First-principles data

PdNi2 (P-6m2) was studied in SevenNet-l3i5 (machine-learned potential), where its K0 equals 195 GPa.

Cu2GaAlO4 (P-6m2) was studied in MACE-MPA-0 (machine-learned potential), where its formation energy from the elements equals -1.83 eV/atom.

ordered In0.4Al0.6P (Imm2) was studied in PET-OMAD-S+D3(BJ) (machine-learned potential), where its cell volume per atom equals 21.7 Å^3/atom.

ordered HgS0.5Te0.5 (P3m1) was studied in GGA-PBE, where its cell volume per atom equals 31.9 Å^3/atom.

HfWN (P31m) (+1.6% biaxial strain in the (11-20) plane) was studied in r²SCAN, where its DOS within ~0.2 eV of EF equals 0.278 states/eV per atom and its mean in-plane normal stress in the tension-positive convention equals 7.963 GPa.

Within GGA-PBEsol, monoclinic ZrO2 (P21/c) ([010] axis strained uniaxially by +0.75%) is found to have a cell length a of 5.109 angstrom, a lattice parameter b of 5.251 angstrom, a c-axis length of 5.274 angstrom, a crystal density of 5.864 g/cm³, a mean NN distance of 2.088 angstrom and a shortest Zr nearest-neighbour distance of 2.057 angstrom. As measured, ZrO2 (P21/c) has a = 5.147, b = 5.204, c = 5.313 Å (X-ray powder diffraction, on the paper's own axes). As measured, unstrained ZrO2 (baddeleyite, P21/c) has a density of 5.89 g/cm³ (specific gravity).

TiGeSi2O8 (Immm) (+2% (100) biaxial strain, out-of-plane dimension fixed) was studied in LDA, where its average electron effective mass equals 0.96 mₑ.

TlNaF2 (R-3m) (on the lattice of KNaF2) was studied in GGA-PBEsol (remark: without LO-TO splitting), where its maximum zone-center phonon frequency (no LO-TO splitting) equals 307 cm^-1.

ordered Mg0.4Cd0.2Zn0.4O (R3m) ((10-10) in-plane biaxial strain of +2.25%) was studied in LDA, where its cell volume per atom equals 12.6 Å^3/atom.

VTi4CN4 (R3m) ([0001] axis strained uniaxially by +0.5%) was studied in r²SCAN, where its DOS within ~0.2 eV of EF equals 0.460 states/eV per atom.

Within LDA, ordered Sn0.25Si0.25Ge0.5 (P3m1) is found to have a total density of states (TDOS) at EF of 0.093 states/eV per atom.

Within MACE-MPA-0 (machine-learned potential), ZnWO4 (P2/c) (+1% biaxial strain in the (001) plane) is found to have an E_strained − E_unstrained of 1.385 meV/atom and a mean in-plane normal stress in the tension-positive convention of 1.843 GPa.